First-principles data

According to HSE06, CoAu₃ in R-3m has a net magnetic moment of 0.49 μB per atom. At the PBEsol level, BaAu₃Ga₂ in P6/mmm shows a volume of 21.1 Å³ per atom. In the lab, unstrained MnGa2Se4 (I-4) shows an ordered moment of 4.8 μB (for Mn, neutron powder diffraction at 4.2 and 3 K). According to PBEsol, manganese gallium selenide in I-4 ((001) in-plane biaxial strain of -1.2%) has a largest spin moment on one atom of 4.169 μB, an energy relative to the unstrained cell of 1.003 meV/atom and a mean in-plane stress, positive in tension of -0.570 GPa. According to LDA, BiGaF₆ in R-3 ((11-20) in-plane biaxial strain of -0.5%) has an energy relative to the unstrained cell of 0.141 meV/atom and a mean in-plane stress, positive in tension of -0.330 GPa. At the HSE06 level, YRuGe₃ in I4mm (remark: without LO-TO splitting) shows a highest zone-center phonon frequency of 309 cm⁻¹. At the optB88-vdW level, NbMoN in P31m shows a density of states within about 0.2 eV of the Fermi level of 0.670 states/eV per atom. At the PBEsol level, Zr4Al3 in P6/mmm shows a volume of 19.2 Å³ per atom. At the MS2 level, TaRhGe in F-43m shows a volume of 17.2 Å³ per atom.